Computed values

crystal	space group	method	remark	ω_max(Γ) [1/cm]	lab value
Sn₃O₄	P2₁/c	r2SCAN+rVV10	without LO-TO splitting	722	Sn3O4 (monoclinic, P21/c): highest zone-centre phonon 700 cm⁻¹ (film, 295 K, Raman)
RhMnNd₂O₆	P2₁/c	r²SCAN	without LO-TO splitting	651	-
LaYO₄	Cm	r²SCAN	without LO-TO splitting	839	-
sodalite-type Al₆Sr₄O₁₂Se	-	HSE06	without LO-TO splitting	935	-
orthorhombic MnYO₃	Pnma	r²SCAN	without LO-TO splitting	650	highest zone-centre phonon 617.3 cm⁻¹ (powder, polarized micro-Raman at room temperature)
Hf₃Sr₂O₈	C2/m	r²SCAN	without LO-TO splitting	662	-
MgNi4O8	R-3m	r2SCAN+U	without LO-TO splitting	661	-
Hf₃GeO₈	I4̄2m	HSE06	without LO-TO splitting	781	-
ferroelectric orthorhombic HfO₂	-	r²SCAN	without LO-TO splitting	741	HfO2 (P21/c): highest zone-centre phonon 773 cm⁻¹ (Raman scattering)
Mo₃Gd₂O₁₂	P4̄2₁m	r²SCAN	without LO-TO splitting	991	-
Ho₂BaO₄	Pnma	r²SCAN	without LO-TO splitting	579	-
perovskite CrYO₃	-	r²SCAN	without LO-TO splitting	702	-